Calculated properties

r2SCAN+D4 predicts that InSbSeTe₂ (C2/m, monoclinic) has an E_form of -0.35 eV per atom.

LDA predicts that InS (Pnnm) (+0.8% biaxial strain in the (001) plane) (remark: doubtful: the result may owe much to the strain of another method's geometry) has a calculated VBM–CBM gap of 1.31 eV. When unstrained InS (orthorhombic, Pnnm) is measured, the band gap is 2.07 eV (4.2 K).

HSE gives WCrB2 (Amm2) an E_form of -0.19 eV per atom.

GGA-PBEsol predicts that CaGa₂SiN₄ (I-42m, tetragonal) (at 3 gigapascals) has a volume of 11.4 Å³ per atom.

r2SCAN+SOC gives Cu₃Au₂Sn (C2/m, monoclinic) a volume of 15.5 Å³ per atom.

SevenNet-l3i5 (machine-learned potential) predicts that L12 VIr₃ (uniaxial strain ε = +3% along [001]) has a volume of 14.3 Å³ per atom. In the lab, unstrained VIr3 (Pm-3m) shows a volume of 13.83 Å³/atom (diffraction).

GGA-PBEsol gives LaAgMg₅ (P4/mmm, tetragonal) a C33 of 61.15 GPa, a C44 of 20.33 GPa, a maximum zone-centre vibrational frequency of the computational cell of 230.6 1/cm, a ν (Hill average) of 0.321, a longitudinal sound velocity vl (polycrystalline) of 4.233 km/s and a transverse acoustic velocity vT in polycrystalline form of 2.171 km/s.

GGA-PBEsol predicts that NdTeSe2O (P4/nmm) has an electronic density of states near the Fermi level (within about 0.2 eV) of 1.267 states/eV per atom, a spin polarisation in the vicinity of the Fermi level of 88.89 % and a maximum atom-resolved spin moment of 2.868 μB.

BLYP predicts that Y₃Au₂Zn (P4/mmm, tetragonal) has an E_form of -0.80 eV per atom.

GGA-PBEsol gives CaAg₃Ge (P4mm, tetragonal) a C33 of 116.0 GPa, a C44 of 29.61 GPa, a directionally averaged bare plasma frequency of 5.088 eV, an ab-plane unscreened plasma frequency of 5.158 eV, a c-axis Drude plasma frequency of 4.945 eV and an orientationally averaged ρλ figure of merit of 13.79 10⁻¹⁶ Ω m².

revTPSS gives Ti₄Pd (I4/mmm, tetragonal) (remark: doubtful: it includes the strain energy of another functional's geometry) an E_form of -0.23 eV per atom.

HSE predicts that Zr₂Cu₂GeSiSb₂ (P-4m2, tetragonal) has a calculated VBM–CBM gap of 0.00 eV.

HISS gives BaSr₃AsBiO (I4mm, tetragonal) a hole effective mass (harmonic mean over directions) of 0.322 m_e, a Hill-averaged shear modulus GH of 28.95 GPa, a polycrystalline Young's modulus (Hill) of 70.50 GPa, a C11 of 91.12 GPa, a C12 of 26.84 GPa and a C13 of 21.17 GPa.

HSE predicts that SrRu₂GaAs (I4mm, tetragonal) has a calculated VBM–CBM gap of 0.00 eV.

mBEEF predicts that antiperovskite Sc₃InN has a calculated VBM–CBM gap of 0.00 eV.

r²SCAN predicts that Zn₅S₃SeTe (R3m, rhombohedral) ((10-10) biaxial strain, ε = +3%) has a lattice parameter a of 3.921 Å, a c lattice constant of 49.93 Å, a ρ of 4.605 g/cm3, an average nearest-neighbor distance of 2.409 Å, a minimum first-shell distance around Se of 2.452 Å and a distance from selenium to the furthest atom in its first coordination sphere of 2.504 Å.

HSE gives Sn4Si3C (P3m1) (+1.5% biaxial strain in the (0001) plane) a frequency of the lowest Γ-point optical mode (negative values denote imaginary frequencies) of 48.39 1/cm.

GGA-PBEsol gives LaYNb₂O₈ (I-4, tetragonal) (remark: doubtful: the cell is unstable against strain in DFT) a C11 of 215.9 GPa, a C12 of 128.8 GPa, a C13 of 71.80 GPa, a C33 of 181.0 GPa and a C44 of 32.26 GPa.

DSH+SOC gives Ga3Al3TeSe2S3 (P31m) (-2% biaxial strain in the (0001) plane) a calculated smallest valence-to-conduction band gap at the same k-point of 2.682 eV.

PET-OMat-S (machine-learned potential) predicts that LaTiC (Pmmn, orthorhombic) has a volume of 21.1 Å³ per atom.

GGA-PBEsol gives InGa₃NP₂As (Pmm2, orthorhombic) ((001) biaxial strain, ε = -1.5%) (remark: without LO-TO splitting) a highest Γ-point phonon frequency of 555 1/cm.

r²SCAN predicts that Sr₂IrCu (R3m, rhombohedral) has a frequency of the lowest Γ-point optical mode (negative values denote imaginary frequencies) of 80.73 1/cm.

HISS predicts that Sr2Y2AgAuSe6 (Amm2) has a volume of 25.6 Å³ per atom.

HSE predicts that BeCd₃Te₄ (Amm2, orthorhombic) has a calculated VBM–CBM gap of 1.84 eV.

r²SCAN predicts that Au₂GaBS₄ (I-4, tetragonal) has a volume of 18.5 Å³ per atom.

HSE predicts that Pb₂SiC₃ (P3m1, trigonal) has a volume of 15.7 Å³ per atom.

HSE gives TiAu₄Ag (C2/m, monoclinic) (remark: doubtful: it includes the strain energy of another functional's geometry) an E_form of -0.17 eV per atom.

HSE gives AuAlTe₂ (I-42d, tetragonal) a calculated smallest valence-to-conduction band gap at the same k-point of 1.168 eV and a hole effective mass (harmonic mean over directions) of 0.215 m_e.

N12 gives Zr₄C₂TeSe (P-6m2, hexagonal) an E_form of -1.10 eV per atom.

GGA-PBEsol gives fluorite-type strontium dichloride (Fm-3m, cubic) a κl,avg (300 K) of 2.855 W m-1 K-1 and an average κL at 300 K (isotopically pure) of 2.878 W m-1 K-1. As measured, it has a thermal conductivity of 2.11 W/(m K) (ceramic, 300 K, hot-pressed, impure, corrected for 3 vol% TiO2 opacifier).

GGA-PBEsol predicts that GaHI (Immm, orthorhombic) has a hole effective mass (harmonic mean over directions) of 0.306 m_e.

LDA gives PdCuAl2 (Fm-3m) an electronic density of states near the Fermi level (within about 0.2 eV) of 0.202 states/eV per atom and a ⟨vF⟩ of 12.02 10⁵ m/s.